Calculated properties

We ran r²SCAN on CrTiH₄ (R3̄m) and found that its crystal density is 4.11 g cm⁻³, its decomposition energy (negative if stable) is -3 meV/atom, its energy of cohesion is 3.20 eV per atom and its total DOS at the Fermi energy is 0.25 per eV per atom.
We ran HSE on InNaF₄ (I4₁/amd) and found that its theoretical minimum direct band gap is 5.96 eV.
When AgVO3 (C2/c) is calculated with GGA-PBE, the crystal density is 4.27 g cm⁻³, the decomposition energy (negative if stable) is -23 meV/atom and the energy of cohesion is 5.15 eV per atom. When AgVO3 (orthorhombic) is measured, the density is 5200 kg/m³.
We ran r2SCAN+D4 on SiHF₃ (P2₁/c) and found that its V/N is 13.8 A^3/atom.
When RuNaTeO₆ (P2/c) is calculated with r2SCAN+rVV10, the maximum on-site magnetic moment is 1.34 Bohr magnetons and the saturation magnetization is 0.00 T.
We ran GGA-PBE on Cs₃BO₃ (P6₃/mmc) and found that its crystal density is 4.30 g cm⁻³, its decomposition energy (negative if stable) is 45 meV/atom and its energy of cohesion is 4.36 eV per atom.
We ran r²SCAN on ZnNiSb (P4/nmm) (spin-restricted) and found that its bulk modulus is 103 GPa.
We ran GGA-PBE on La₂Ge₂Te (I4/mmm) and found that its V/N is 28.1 A^3/atom.
When Ni₃KSe₆ (P3̄1m) is calculated with r2SCAN+rVV10, the V/N is 24.8 A^3/atom.
We ran GGA-PBE on RbICl (R3̄) and found that its V/N is 63.0 A^3/atom.
We ran r²SCAN on Fe₂Si (P3̄m1) and found that its formation enthalpy is -0.21 eV per atom. Measurements on Fe2Si (phase not stated) find a formation enthalpy of -77.9 kJ/mol.
We ran r2SCAN+U on V₂Sc₂O₇ (C2/m) and found that its crystal density is 3.60 g cm⁻³ and its decomposition energy (negative if stable) is 18 meV/atom.
When ordered LuGa₀.₅Al₀.₅O₃ (P2₁/c) is calculated with HSE, the theoretical minimum direct band gap is 6.70 eV, the crystal density is 8.74 g cm⁻³ and the decomposition energy (negative if stable) is 34 meV/atom.
We ran r2SCAN+rVV10 on Pb₂SO₄F₂ (C2/m) and found that its crystal density is 6.30 g cm⁻³ and its energy of cohesion is 4.34 eV per atom. In the lab, Pb2SO4F2 (grandreefite, monoclinic) shows a density of 7 g/cm³.
When Th3GeO4 (R-3m) is calculated with r²SCAN, the total magnetic moment per atom is 0.00 μB/atom.
When AgNbF6 (R-3) is calculated with r²SCAN, the V/N is 16.1 A^3/atom.
We ran GGA-PBEsol on rhombohedral Ni₃S₂ and found that its total magnetic moment per atom is 0.00 μB/atom.
When SnCa₅Sb₂ (Pnma) (spin-restricted) is calculated with r2SCAN+rVV10, the V/N is 31.8 A^3/atom.
We ran r2SCAN+U+rVV10 on Cs2V2HCl5 (Amm2) and found that its maximum on-site magnetic moment is 1.95 Bohr magnetons and its saturation magnetization is 0.00 T.
When FeKCl₄ (I4₁/a) is calculated with r2SCAN+rVV10, the formation enthalpy is -1.59 eV per atom.
We ran GGA-PBE on BeC₄O (P3m1) and found that its V/N is 6.2 A^3/atom.
When Be₂Os (P6̄2m) (spin-restricted) is calculated with GGA-PBE, the V/N is 11.0 A^3/atom.
When ZnCaSi (P6₃/mmc) is calculated with GGA-PBE, the formation enthalpy is -0.46 eV per atom.
We ran PBE force theorem, mean field on rhombohedral MnCoLa₂O₆ (transition: Curie) and found that its MFA Curie temperature from force-theorem Jij is 467 K.
When OsO₂ (P2₁/c) is calculated with r²SCAN, the total magnetic moment per atom is 0.00 μB/atom.
When pyrochlore-type TiPbO₃ is calculated with r²SCAN, the V/N is 13.5 A^3/atom. Experimentally, TiPbO3 (P4mm) has a volume of 12.68 Å³/atom (298 K, diffraction).
When Rb2PdI6 (Fm-3m) is calculated with HSEsol, the theoretical energy gap is 0.50 eV.
When Li7CuO3(O2)4 (Cm) is calculated with GGA-PBE, the maximum on-site magnetic moment is 0.39 Bohr magnetons, the saturation magnetization is 0.19 T, the magnitude of the spin polarization at the Fermi level is 58 % and the energy of the lowest non-ferromagnetic order relative to the ferromagnetic state is 0.0 meV per magnetic atom.
When lithium azide (LiN₃) (C2/m) is calculated with HSE, the formation enthalpy is -0.04 eV per atom. When LiN3 (C2/m) is measured, the formation enthalpy is 2.6 kcal/mol, or 0.0282 eV/atom (298 K).
We ran r²SCAN on ZnFeSb (F4̄3m) and found that its V/N is 18.6 A^3/atom.
When ZnCu₂GeTe₄ (Pmn2₁) is calculated with r²SCAN, the V/N is 27.2 A^3/atom.
When ordered Cd₀.₅Zn₀.₅Te (Pna2₁) is calculated with r²SCAN, the total magnetic moment per atom is 0.00 μB/atom.